CaPtGe in P213
functional: DFT (r2SCAN)
cell volume per atom: 22.4 Å³ per atom
observed: CaPtGe (Pnma): volume 19.59 Å³/atom (diffraction)

CaRhSn2 in Cmcm
functional: DFT (r2SCAN)
cell volume per atom: 22.2 Å³ per atom

LiSrBi in P63/mmc
functional: r²SCAN+rVV10
cell volume per atom: 29.1 Å³ per atom

CaI2·H2O in Imm2
functional: DFT (r2SCAN)
cell volume per atom: 23.9 Å³ per atom

Na2CaSnTe4 in I-42m
functional: r²SCAN+rVV10
cell volume per atom: 31.2 Å³ per atom

CsLiO in Cmce
functional: r²SCAN+rVV10
cell volume per atom: 19.3 Å³ per atom

Rb4TiO4 in I-4
functional: DFT (r2SCAN)
cell volume per atom: 23.0 Å³ per atom

Y2Ge3 in Immm
functional: DFT (r2SCAN)
cell volume per atom: 21.8 Å³ per atom